Calculations on Al2Co3Pt3 in Fmmm with EAM (force field) (remark: doubtful: it relaxed to a cell whose proportions differ from the given one's by over 8%) yield a cell volume per atom of 13.5 Å³ per atom.

With SevenNet-0+D3(BJ) (machine-learned potential), we obtain for HfS7SeSn3 in Pm ([100] axis strained uniaxially by +1%) a cell volume per atom of 22.4 Å³ per atom.

Experiment gives SrTiO3 (Pm-3m) a volume of 11.91 Å³/atom (diffraction). Calculations on SrTiO3 (strontium titanium trioxide) in R3m with AM05 yield a cell volume per atom of 11.9 Å³ per atom.

Calculations on BaCr2O8V2 in P1 with PBE+U yield a cell volume per atom of 13.7 Å³ per atom.

Calculations on Hf2O8TiZr in Pm with PET-MAD-S 1.6 (machine-learned potential) yield a cell volume per atom of 11.3 Å³ per atom.

In experiments on unstrained Cs2F6Pd (Fm-3m), the volume is 20.25 Å³/atom (diffraction). With PET-OMAD-S (machine-learned potential), we obtain for Cs2F6Pd in Fm-3m ([111] axis strained uniaxially by +2%) a cell volume per atom of 20.3 Å³ per atom.

In the lab, InI (Cmcm) shows a volume of 37.35 Å³/atom (diffraction). Calculations on InI in Cmcm with r²SCAN yield a cell volume per atom of 37.9 Å³ per atom.

With MACE-MPA-0 (machine-learned potential), we obtain for GeSiZr in F222 a cell volume per atom of 17.1 Å³ per atom.